Computed values

## AlInN2 (I-42d)
PBEsol results
εs: 11

## BiSeCl (Pnma), pressure: 1.5 GPa
PBE results
εs: 22

## rutile TiO2, (001) in-plane biaxial strain of -0.5%
r2SCAN results
remark: doubtful: two programs disagree under PBEsol
εs: 360
experiment: unstrained TiO2 (rutile, P42/mnm): static permittivity = 100 (static)

## rock-salt AgCl, [001] axis strained uniaxially by -1.6%
PBE results
εs: 16
experiment: unstrained AgCl (Fm-3m): static permittivity = 12.3 (at 2 MHz)

## ZnMgO2 (R3m)
r2SCAN+D3(BJ)-ATM results
εs: 7

## zinc-blende GaN (F-43m)
PBE results
εs: 11
experiment: static permittivity = 9.3 (zincblende)

## cubic perovskite CsHgF3 (Pm-3m), +2.4% biaxial strain in the (001) plane, other dimensions held
PBEsol results
εs: 19

## ZrHfO4 (Pc), (010) in-plane biaxial strain of -0.5%
PBEsol results
εs: 19
experiment: Hf0.5Zr0.5O2 (alloy, Pca21): static permittivity = 33.66 (at 100 kHz, 12 nm ALD ferroelectric film between TiN electrodes, annealed at 500 °C, from butterfly-shaped voltage sweep, capacitance-voltage)

## wurtzite AlN, (0001) in-plane biaxial strain of +1.2%
PBEsol results
εs: 9
experiment: unstrained AlN (P63mc): static permittivity = 8.8 (298 K)

## 3C-SiC (F-43m)
PBEsol results
εs: 10
experiment: static permittivity = 10 (3C)

## SiO2 (P3121), (0001) plane strained biaxially by +3.6%, remaining dimensions unchanged
LDA results
εs: 5
experiment: unstrained SiO2 (quartz, P3121): static permittivity = 4.52

## calcite (CaCO3), pressure: 4 GPa
PBEsol results
εs: 11
experiment: CaCO3 (R-3c) at ambient pressure: static permittivity = 8.2 (293 K)

## GaInSc2O6 (R3), [1-100] axis strained uniaxially by +3%
PBEsol results
εs: 18

## fluorite CdF2 (Fm-3m), in the unit cell of CaF2
r2SCAN results
εs: 9
experiment: unstrained CdF2 (cubic fluorite, Fm-3m): static permittivity = 8 (radio-frequency impedance)

## TaScBa2O6 (Pmm2), (010) in-plane biaxial strain of -1%
PBEsol results
remark: doubtful
εs: 96

## SnCd2GeO6 (R3)
PBE results
remark: doubtful
εs: 25

## SnO2 (P3221)
PBEsol results
εs: 8
experiment: SnO2 (cassiterite, P42/mnm): static permittivity = 14 (natural mineral grains)

## YNaOS (Pmm2)
PBEsol results
εs: 7

## Al2SeS (P-6m2)
PBE+D3(BJ) results
εs: 8

## SiGeO4 (Cmmm), +3% uniaxial strain along [001], other dimensions held
PBE results
εs: 14

## Na2SiO3 (Cmc21), (010) in-plane biaxial strain of +1%
PBEsol results
εs: 6

## AlGaSc2N4 (R3m), pressure: 3 GPa
PBE results
εs: 46

## Li2O (Fm-3m), (001) in-plane biaxial strain of +3.6%
PBEsol results
εs: 9
experiment: unstrained Li2O (Fm-3m): static permittivity = 8.1 (single crystal, 298 K)

## CdMgS2 (R-3m)
PBE results
εs: 25

## zinc-blende ZnS (F-43m), (110) in-plane biaxial strain of -1.5%
PBEsol results
εs: 9
experiment: unstrained ZnS (sphalerite, F-43m): static permittivity = 8.3 (mineral)

## α-quartz GeO2 (P3121)
PBEsol results
εs: 6
experiment: GeO2 (P42/mnm): static permittivity = 14.5 (single crystal, in the basal plane, infrared reflectance)

## pyrite-type HAlO2, initialized in the P213 phase
PBEsol results
remark: doubtful
εs: 29

## AlGa2PAs2 (I-4m2), (100) plane strained biaxially by -3.6%, remaining dimensions unchanged
PBEsol results
remark: doubtful
εs: 12

## ZrO2 (P42/nmc), pressure: 1.5 GPa
LDA results
εs: 38
experiment: ZrO2 (tetragonal, P42/nmc) at ambient pressure: static permittivity = 26 (ceramic, 298 K, at 100 kHz)

## Ca2AsCl (P3m1), (0001) plane strained biaxially by +3%, remaining dimensions unchanged
PBEsol results
εs: 11

## LiOH (P4/nmm), [100] axis strained uniaxially by -1.5%
PBE+D3(BJ) results
εs: 7

## ZrHf2N4 (R3m)
PBEsol results
remark: doubtful
εs: 73